Simulation summary

1. monoclinic ordered Sn0.25Ge0.75Te0.25Se0.5S0.25 (Pm), 3:3 superlattice: rev-vdW-DF2 heat of formation -0.3 eV atom⁻¹
2. orthorhombic ordered Ta0.5Nb0.5O2F (Pmma), 2:2 superlattice: SevenNet-l3i5 (machine-learned potential) heat of formation -2.8 eV atom⁻¹
3. Si3GeSn2 (Cm): WC (remark: doubtful: it includes the strain energy of another functional's geometry) heat of formation 0.1 eV atom⁻¹
4. monoclinic ordered Ga0.5Al0.5Sb0.5As0.5 (Cm), 2:2 superlattice: DFT (PBEsol) (remark: doubtful) me* 0.06 m_0
5. tetragonal GaBP2O8 (P-4), 2:2 superlattice: DFT (PBEsol) heat of formation -2.3 eV atom⁻¹
6. cubic perovskite caesium cadmium bromide (Pm-3m): r2SCAN meta-GGA atomic volume 34 Å³ per atom; vs lab value: volume = 30.28 Å³/atom (diffraction)
7. tetragonal Fe4PdPtNi2 (P4/mmm), 1:1 superlattice: DFT (PBEsol) crystal density 11.02 g/cm^3, average nearest-neighbor distance 2.566 Å, lattice parameter along the a axis 3.629 Å, lattice constant c 7.351 Å, Pd–neighbour distance averaged over the 12 closest atoms 2.576 Å, Pt–neighbour distance averaged over the 12 closest atoms 2.577 Å
8. hexagonal SrLaGe4 (P6/mmm), 1:1 superlattice: PET-OMAD-S (machine-learned potential) atomic volume 24 Å³ per atom
9. hexagonal W2ReMoSe8 (P-6m2), 1:1 superlattice: r²SCAN+rVV10 magnetization M 0.1 Bohr magnetons per atom
10. tetragonal NbW (P4/nmm), 2:2 superlattice: r²SCAN+D3(BJ)-ATM density of states N(E) averaged over approximately EF ± 0.4 eV 0.607 states/eV per atom
11. tetragonal Ba4BiSb (P4/mmm), 2:2 superlattice: DFT (PBEsol) heat of formation -0.9 eV atom⁻¹
12. triclinic PtRuNi2Si2Ge2 (P1), 2:2 superlattice: DFT (PBEsol) density of states N(E) averaged over approximately EF ± 0.4 eV 0.364 states/eV per atom
13. PdPtSi2 (P21/m), 1 + 1 superlattice: PET-MAD-S 1.6 (machine-learned potential) Debye temperature from elastic wave velocities 356.9 K
14. tetragonal Hf2CN (P4/mmm), 1:1 superlattice: DFT (PBEsol) atomic volume 12 Å³ per atom
15. ZrTiSiGe (Pm): PET-OMAD-S (machine-learned potential) incompressibility 133 GPa
16. InGaS2, sheet, two layers, turned 180°, S over a hollow: r²SCAN+D3(BJ) (remark: doubtful) ionization energy 5.9 eV